{"compound": "RuRh3", "space_group": "P4/mmm", "method": "HSE06", "calculated bandgap [eV]": 0.00}
{"compound": "MgRhPtAl", "space_group": "F-43m", "method": "OFR2", "calculated bandgap [eV]": 0.00}
{"compound": "RhPdAs", "space_group": "F-43m, #216", "system": "on the lattice of RhNiAs", "method": "vdW-DF2", "calculated bandgap [eV]": 0.00}
{"compound": "PdGeS4", "space_group": "P2/m, #10", "method": "r2SCAN", "calculated bandgap [eV]": 0.48}
{"compound": "beta-MoSi2", "method": "HSE06", "calculated bandgap [eV]": 0.54}
{"compound": "Ti4CoAg", "space_group": "P4/mmm, #123", "method": "PBEsol+DMFT", "calculated bandgap [eV]": 0.00}
{"compound": "WAlO4", "space_group": "Cmmm, #65", "system": "+2.4% biaxial strain in the (010) plane", "method": "LDA", "calculated bandgap [eV]": 0.00}
{"compound": "Rh4Pt", "space_group": "I4/m, #87", "system": "on the lattice of Rh4Ni", "method": "r2SCAN+rVV10", "calculated bandgap [eV]": 0.00}
{"compound": "Y2PtAu", "space_group": "Amm2, #38", "method": "LDA (VWN)", "calculated bandgap [eV]": 0.00}
{"compound": "AgAlGeSe2S2", "space_group": "C2, #5", "method": "SCAN0", "calculated bandgap [eV]": 3.76}
{"compound": "BeC2", "space_group": "P42/mnm, #136", "method": "HSE06", "calculated bandgap [eV]": 2.67}
{"compound": "NiAs-type ScTe", "space_group": "P63/mmc", "system": "+1.5% uniaxial strain along [11-20]", "method": "LDA", "calculated bandgap [eV]": 0.00}
{"compound": "MnP-type ZrTe", "space_group": "Pnma", "method": "r2SCAN", "calculated bandgap [eV]": 0.00}
{"compound": "La2GaNiB2N2", "space_group": "P-4m2, #115", "method": "HSE06", "calculated bandgap [eV]": 0.00}
{"compound": "LaPtGa3", "space_group": "I4mm, #107", "method": "r2SCAN+SOC", "calculated bandgap [eV]": 0.00}
{"compound": "AgGaPH", "space_group": "P3m1, #156", "system": "on the lattice of KGaPH", "method": "evGW@r2SCAN", "calculated bandgap [eV]": 1.48}
{"compound": "CoAsO4", "space_group": "C2/m, #12", "system": "at 6 GPa", "method": "B1WC", "calculated bandgap [eV]": 3.46}
{"compound": "Mg2PbZnSe4", "space_group": "I-42m, #121", "method": "HSE06", "calculated bandgap [eV]": 2.04}
{"compound": "AuLaO2", "space_group": "R-3m, #166", "method": "DSH", "calculated bandgap [eV]": 4.70}
{"compound": "WMoSiN", "space_group": "Pmm2, #25", "method": "AM05", "calculated bandgap [eV]": 0.00}
{"compound": "La2InSi", "space_group": "Amm2, #38", "method": "HSE12", "calculated bandgap [eV]": 0.00}
{"compound": "AgAlO2", "space_group": "P63/mmc, #194", "method": "HSE06", "calculated bandgap [eV]": 2.88, "lab value": "AgAlO2 (orthorhombic β, Pna21): band gap = 2.95 eV"}
{"compound": "Ba2LaBiO6", "space_group": "Fm-3m", "method": "HSE06", "calculated bandgap [eV]": 3.93, "lab value": "Ba2LaBiO6 (C2/m): band gap = 1.6 eV (optical absorption)"}
{"compound": "Sc2O3", "space_group": "R-3c, #167", "method": "HSE06", "calculated bandgap [eV]": 6.03, "lab value": "Sc2O3 (Ia-3): band gap = 5.7 eV"}